{"formula": "Ba2Pb4HfO8", "sg": "I4/mmm, #139", "xc": "SevenNet-0 (machine-learned potential)", "bulk modulus B0 [GPa]": 83}
{"formula": "Ga3Se2S", "sg": "P3m1, #156", "case": "tellurium-on-selenium substitution (site 4 of 4), 1 in 12", "xc": "r2SCAN+D3(BJ)", "cell length a [angstrom]": 3.715, "c [angstrom]": 23.93, "mean distance between the dopant and its 3 nearest neighbours [angstrom]": 2.606, "ΔV_atom/V_atom [%]": 1.425}
{"formula": "Sr2CoMoO6", "sg": "I4/m", "xc": "DFT (LDA)", "remark": "doubtful: it includes the strain energy of another functional's geometry", "heat of formation [eV/atom]": -2.58, "observed": "formation enthalpy -2423 kJ/mol (powder, 298.15 K, drop solution calorimetry)"}
{"formula": "In2GaV3C3Ge3", "case": "2D sheet", "xc": "MACE-MPA-0 (machine-learned potential)", "remark": "doubtful: the cell and its end members may not have kept one structure", "mixing enthalpy ΔH_mix with respect to InVCGe and GaVCGe in the same 2D structure [meV atom⁻¹]": -14.78}